Simulation summary

| Crystal | Space group | System | Method | Remark | Result | expt. |
|---|---|---|---|---|---|---|
| CoNi5S8 | I-4m2, No. 119 | neutral S vacancy (next to 4 Ni), 28-atom cell, chemical potentials of the pure elements | LDA | doubtful: it includes the strain energy of another functional's geometry | formation energy 2.15 eV | - |
| Ca2AgIn | Fm-3m, No. 225 | - | PBEsol | - | bulk modulus 41 GPa | - |
| Cu3Sn | P63/mmc | - | r2SCAN | - | volume 14.0 Å³ per atom | Cu3Sn (Cmcm): volume 14.29 Å³/atom (293 K, diffraction) |
| Rb2NaIrBr6 | P-3m1, No. 164 | (10-10) surface plane, 19.1 Å thick layer | HSE06 | - | electron affinity 2.57 eV | - |
| ordered Rb0.5K0.5Ba2BiO5 | C2/m, No. 12 | - | r2SCAN | - | volume 18.9 Å³ per atom | - |
| Ba3PtO4 | I4/mmm | neutral Pt vacancy, 32-atom cell | r2SCAN | doubtful | net spin moment of the cell 0.205 μB; largest spin moment on one atom 0.081 μB | - |
| Ba2BiSbO6 | C2/m, No. 12 | - | LDA | - | formation energy -2.46 eV per atom | - |
| Mo4Rh5Zn | P4/mmm, No. 123 | (101) surface plane, 5.4 Å thick layer | PBEsol | - | surface energy 2.94 J/m² | - |
| Rb6BiAsS8 | P-43m | - | HSE06 | - | volume 33.4 Å³ per atom | - |
| InTaO4 | Pnc2, No. 30 | neutral Ta-on-In antisite defect, 24-atom host supercell | RS-DDH | doubtful: the moment doesn't fit the electron count, so bands are partly filled on this k-mesh | calculated widest gap near the Fermi level 4.157 eV; calculated gap between filled and empty levels 0.000 eV; net spin moment of the cell 1.5 μB; largest spin moment on one atom 0.696 μB | - |
| Sr2Pd3AuGa4 | P-4m2, No. 115 | neutral Ga vacancy (site 3 of 3), 30-atom host supercell | r2SCAN | - | mean outward shift of the defect site's first shell of neighbours -0.050 Å; largest shift of a host atom 0.473 Å | - |
| NbB3 | C2/c | - | WC | - | density of states within about 0.4 eV of the Fermi level 0.248 states/eV per atom | - |